DFT results

With SevenNet-0 (machine-learned potential), we obtain for WMoCuAl5 in P4/mmm (biaxially strained by +0.8% in the (001) plane) a mean atomic volume of 14.9 Å³/atom.
With PBEsol, we obtain for cubic perovskite PbZrO3 (initialized in Pm-3m symmetry) a mean atomic volume of 14.2 Å³/atom. Measurements on PbZrO3 (Pbam) find a volume of 14.27 Å³/atom (100 K, diffraction).
Calculations on B1 PbSe with PBE yield a mean atomic volume of 30.0 Å³/atom. Measurements on PbSe (Fm-3m) find a volume of 28.71 Å³/atom (diffraction).
Calculations on ordered AlP0.5As0.5 in P-4m2 with GFN1-xTB (tight binding) yield a mean atomic volume of 21.4 Å³/atom.
With MACE-MPA-0 (machine-learned potential), we obtain for CoNiAl2 in Cmcm a mean atomic volume of 11.8 Å³/atom.
Calculations on ordered Hf0.5Zr0.5O2 in Pmmn with PET-MAD-S 1.6 (machine-learned potential) yield a mean atomic volume of 11.2 Å³/atom.
Calculations on HfTaN2 in P-6m2 (under 6 GPa pressure) with PBEsol yield a mean atomic volume of 10.7 Å³/atom.
Calculations on Pb2AsTaO6 in Fm-3m with SevenNet-l3i5 (machine-learned potential) yield a mean atomic volume of 14.1 Å³/atom.
With PBE, we obtain for FePtNi6 in P4/mmm ([110] axis strained uniaxially by +2%) a mean atomic volume of 11.8 Å³/atom.
Calculations on CsCl-type RhAl (under 6 GPa pressure) with rSCAN yield a mean atomic volume of 13.0 Å³/atom.
Calculations on ordered GaP0.75As0.25 in Amm2 (under 1.5 GPa pressure) with PBE yield a mean atomic volume of 21.1 Å³/atom.
Calculations on CaMgRb2F6 in Fm-3m ([001] axis strained uniaxially by -0.5%) with PBE yield a mean atomic volume of 16.0 Å³/atom.
Calculations on Fe4CoNi in Pm with PBEsol yield a mean atomic volume of 11.1 Å³/atom.
With MACE-MPA-0 (machine-learned potential), we obtain for ScV3As5 in P-62m a mean atomic volume of 25.3 Å³/atom.
Calculations on wurtzite InN in P63mc with LDA yield a mean atomic volume of 15.1 Å³/atom. Experimentally, InN (P63mc) has a volume of 15.39 Å³/atom (diffraction).
With PBE+D3(BJ), we obtain for In5PAs2Sb2 in R3m (at 2 GPa) a mean atomic volume of 29.6 Å³/atom.